[HSE06@PBE] InGaAlP3 [Imm2], (010) surface, 6.0 Å film: calculated band gap = 1.12 eV
[GGA-PBE] WGeSi(110) surface [I4mm, tetragonal], 4.6 Å film: work function = 4.39 eV
[GGA-PBEsol] TaNbC2 [P-6m2], (11-20) surface, 11.0 Å film (remark: doubtful: it includes the strain energy of another functional's geometry): surface energy = 2.47 J/m2
[RPBE] rock salt zirconium carbide(001) surface, 7.1 Å film (remark: doubtful: it includes the strain energy of another functional's geometry): surface energy = 1.42 J/m2; vs observed: ZrC (Fm-3m): mean surface energy 0.9 J/m²
[GGA-PBEsol] Ge4Si [Imma, orthorhombic]: calculated widest gap near the Fermi level = 0.228 eV, calculated gap between filled and empty levels = 0.228 eV; vs observed: Ge0.8Si0.2 (diamond, random alloy, Fd-3m): band gap 0.85 eV (300 K)
[r2SCAN+D3(BJ)] Mo2SSe3 [P3m1, trigonal]: lattice constant a = 3.268 Å, lattice constant c = 12.83 Å
[HSE03] Al2In3As5(11-20) surface [R3m, rhombohedral], 6.3 Å film: ionization energy = 5.42 eV
[GGA-PBE] Li4ZnCd3P4 [P-43m]: hole mass (harmonic mean over directions) = 0.181 m_e, shear modulus (Hill average) = 39.04 GPa, Young's modulus (Hill average) = 95.11 GPa, highest zone-centre vibration of the computed cell = 338.5 cm⁻¹, energy of mixing from LiZnP and LiCdP in the F-43m structure = 6.300 meV/atom, Poisson's ratio (Hill average) = 0.218
[MACE-MPA-0 (machine-learned potential)] AlMn3C [Pm-3m, cubic]: volume = 11.3 Å³/atom
[GGA-PBEsol] Zr2HfN3 [P-3m1, trigonal], Cl(N) (next to 3 Hf and 3 Zr), 1 in 12: density of states within about 0.4 eV of the Fermi level = 0.332 states/eV per atom
[DFT-LDA] Hf4Nb2CN5 [P-3m1], O substituting for N (site 3 of 3), 20% O: density of states within about 0.4 eV of the Fermi level = 0.283 states/eV per atom
[GGA-PBE] TiZrSi4(110) surface [F222, orthorhombic], 4.3 Å film: mean distance to the nearest neighbour = 2.476 Å, distance between the film's outermost nuclei = 3.067 Å, shortest distance between two atoms = 2.397 Å
[PBEsol+D3(BJ)] SbAs [R3m], (11-20) surface, 18.3 Å film: work function = 4.63 eV
[GGA-PBEsol] Bi5SbSeTe8, 2D slab: electron affinity = 4.53 eV
[GGA-PBE] GeSiO4(010) surface [P2_12_12, orthorhombic], 4.7 Å film: mean distance to the nearest neighbour = 1.677 Å, distance between the film's outermost nuclei = 4.013 Å, shortest distance between two atoms = 1.632 Å
[AM05] GeSb2Se4 [R3m, rhombohedral] (remark: doubtful: the gap is so narrow that the bands may be inverted): mean electron effective mass = 0.17 m_e
[GGA-PBEsol] bismuth oxytelluride(101) surface [I4/mmm, tetragonal], 11.4 Å film: surface energy = 0.50 J/m2
[r²SCAN] Ga3Pt2, thin film exposing the (0001) face, about 10 Å thick, with Ge for the outermost Ga: density of states within about 0.2 eV of the Fermi level = 0.468 states/eV per atom
[optB86b-vdW+U] CuSnO2 [P4mm, tetragonal], 2D slab, 3 layers (remark: doubtful: the k-mesh, or the interpolation on it, may be too coarse): density of states within about 0.2 eV of the Fermi level = 0.448 states/eV per atom
[GGA-PBEsol] Au2In3Sn [R3m], (11-20) surface, 9.3 Å film: work function = 4.36 eV
[r²SCAN] willemite-II Si3N4 [I-43d]: Vickers hardness (empirical estimate) = 24.87 GPa, longitudinal speed of sound in a polycrystal = 11.91 km/s, transverse speed of sound in a polycrystal = 6.875 km/s, elastic Debye temperature = 1071 K; vs observed: Si3N4 (P63/m): Vickers hardness 1650 kgf/mm² (ceramic, hot-pressed, 1 kg load); Si3N4 (phase not stated): longitudinal speed of sound 11290 m/s (ceramic, hot isostatically pressed, acoustic microscopy pulse echo), transverse speed of sound 6.25 km/s (approximate), Debye temperature 1248 K
[GGA-PBEsol] In4P2AsSb [P1, triclinic], Ge(Sb), 1 in 4: substitution energy = 0.69 eV
[GGA-PBEsol] alpha-gallium(III) oxide [R-3c, rhombohedral], Sn(Ga), 1 in 16: lattice constant a = 5.061 Å, lattice constant c = 13.58 Å, mean distance from the doped site to its 6 nearest neighbours = 2.098 Å, change in volume per atom = 3.169 %
[GGA-PBE] GaInPAs, thin film exposing the (11-20) face, about 8 Å thick (on the ordered crystal's own axes), with Sb for the outermost As: ionization energy = 5.01 eV